At the r2SCANh level, ZrCuSiAs-type ZnLaAsO shows a volume of 19.0 Å^3/atom. At the r2SCAN level, CaSc2O4 (Pmmn) shows a volume of 13.4 Å^3/atom. Experiment gives CaSc2O4 (Pnma) a volume of 12.20 Å³/atom (diffraction). At the r2SCAN+U level, orthorhombic dicalcium cuprate (#71) shows a volume of 12.4 Å^3/atom. When Ca2CuO3 (Immm) is measured, the volume is 12.56 Å³/atom (diffraction). At the r2SCAN+U level, monoclinic NbMnLaSrO6 (#7) shows a volume of 13.2 Å^3/atom. At the r2SCAN+U level, monoclinic FeNa4O3 (#9) shows a volume of 14.7 Å^3/atom. Measurements on FeNa4O3 (Cc) find a volume of 14.99 Å³/atom (diffraction). According to HSE06+D3, CuIn2PSe2 (I-4m2) has a volume of 24.1 Å^3/atom. At the r2SCAN+U level, CrTa2O6 (P21/c) shows a volume of 11.6 Å^3/atom. When CrTa2O6 (P21/c) is measured, the volume is 11.64 Å³/atom (diffraction). At the r2SCAN level, rhombohedral thulium (#166) shows a volume of 30.3 Å^3/atom. In the lab, Tm (P63/mmc) shows a volume of 30.10 Å³/atom (diffraction). According to r2SCAN, rhombohedral Co8Hf3Sc (#160) has a volume of 13.6 Å^3/atom. At the r2SCAN+U level, orthorhombic CrK2O3 (#36) shows a volume of 18.2 Å^3/atom. At the r2SCAN level, monoclinic Zr4BN2 (#12) shows a volume of 14.8 Å^3/atom. At the r2SCAN+rVV10 level, rhombohedral SnSbTe3 (#160) shows a volume of 32.1 Å^3/atom. According to r2SCAN, Ta3S4 (P63/m) has a volume of 19.2 Å^3/atom. According to r2SCAN, TbAgSb2 (P4/nmm) has a volume of 24.6 Å^3/atom. According to r2SCAN, Ba2Sr3Bi3 (P63/mcm) has a volume of 41.8 Å^3/atom. At the r2SCAN level, orthorhombic Ta2SrN4 (#63) shows a volume of 12.5 Å^3/atom. According to r2SCAN+U, Bi5Fe2O12 (C2/m) has a volume of 13.6 Å^3/atom. At the r2SCAN+D4 level, As4Se3 (Pnma) shows a volume of 28.9 Å^3/atom. According to r2SCAN, monoclinic SnCdK2O4 (#5) has a volume of 17.8 Å^3/atom. At the r2SCAN+rVV10 level, orthorhombic AuCa (#63) shows a volume of 24.8 Å^3/atom. According to r2SCAN+rVV10, orthorhombic ZnLaCsTe3 (#63) has a volume of 38.2 Å^3/atom. As measured, it has a volume of 37.97 Å³/atom (153 K, diffraction). According to r2SCAN+rVV10, orthorhombic CuSm2CsSe4 (#63) has a volume of 27.9 Å^3/atom. As measured, it has a volume of 27.88 Å³/atom (diffraction). At the r2SCAN level, hexagonal Mn6ScGe6 (#191) shows a volume of 14.2 Å^3/atom. Measurements on it find a volume of 14.33 Å³/atom (diffraction). At the r2SCAN+U level, Ag2ZnMnO4 (P2/m) shows a volume of 12.0 Å^3/atom.